DFT results

| Crystal | Space group | System | Functional | Remark | Result | experiment |
|---|---|---|---|---|---|---|
| Mo | Im-3m | Ag substituting for Mo, 1 in 32 | r²SCAN+D3(BJ) | - | density of states within about 0.4 eV of the Fermi energy 0.614 states/eV per atom | - |
| SnAu2F8 | P-1 | sheet, 1 layer | HSE06+D3(BJ) | - | VBM depth below vacuum 10.26 eV | - |
| rock salt zirconium nitride | - | - | HISS | - | density of states within about 0.4 eV of the Fermi energy 0.253 states/eV per atom | - |
| Cs3SO4F | P-43m, cubic | neutral O self-interstitial, 36-atom cell, chemical potentials of the pure elements | WC | doubtful: it includes the strain energy of another functional's geometry | formation energy 2.95 eV | - |
| Hf4Fe4Ir2Rh2AlIn3 | Fmm2 | - | r²SCAN | - | density of states within about 0.4 eV of the Fermi energy 0.280 states/eV per atom; enthalpy of mixing ΔH_mix from the P-4m2 end members Hf2Fe2IrRhAl2 and Hf2Fe2IrRhIn2 2.492 meV atom⁻¹ | - |
| Au2Pd3Sr | P6/mmm, hexagonal | neutral antisite Sr on the Au sublattice, 36-atom cell, chemical potentials of the pure elements | PET-OMat-S (machine-learned potential) | - | formation energy 0.15 eV | - |
| Zn3MgO4 | Cmcm, orthorhombic | Cu atom occupying a Mg lattice site, 1/4 substitution | optPBE-vdW | doubtful | calculated largest energy gap near the Fermi level 0.633 eV | Mg0.25Zn0.75O (alloy, wurtzite, P63mc): band gap 3.8 eV (film, 300 K, optical absorption) |
| NiCo2TiSi5 | P3m1, trigonal | Nb atom occupying a Ti lattice site, 1/4 substitution | r²SCAN | - | density of states within about 0.4 eV of the Fermi energy 0.364 states/eV per atom | - |
| Ga6As5Sb | Cm, monoclinic | - | r²SCAN | - | calculated band-gap energy 0.35 eV | - |
| ZnAuTi4 | P4/mmm, tetragonal | - | BLYP | doubtful: it includes the strain energy of another functional's geometry | enthalpy of formation -0.25 eV atom⁻¹ | - |
| MoW5N6 | P3m1, trigonal | Ta atom occupying a W lattice site (site 5 of 5), 1/20 substitution | SG4 | - | density of states within about 0.4 eV of the Fermi energy 0.670 states/eV per atom | - |
| YSi2 | P6/mmm | Cu substituting for Si, 1 in 16 | r²SCAN | - | energy of substitution -1.64 eV | - |
| Ni9PdCo3Fe3 | Pm, monoclinic | neutral antisite Fe on the Ni sublattice (site 6 of 9), 32-atom cell, chemical potentials of the pure elements | r²SCAN | - | formation energy 0.10 eV | - |
| NbZr5C6 | C2/m, monoclinic | neutral missing C atom (site 2 of 2), 36-atom cell, chemical potentials of the pure elements | HSE06 | doubtful: it includes the strain energy of another functional's geometry | formation energy 1.01 eV | - |
| NbPt5Cu2 | C2/m | neutral Nb-on-Pt antisite (next to 4 Nb and 8 Pt), 32-atom cell, from the pure elements | BEEF-vdW | doubtful: it includes the strain energy of another functional's geometry | formation energy -0.20 eV | - |
| Al3GaSc12 | P4/mmm, tetragonal | neutral missing Sc atom (site 4 of 5), 32-atom cell, chemical potentials of the pure elements | LDA | doubtful: it includes the strain energy of another functional's geometry | formation energy 1.85 eV | - |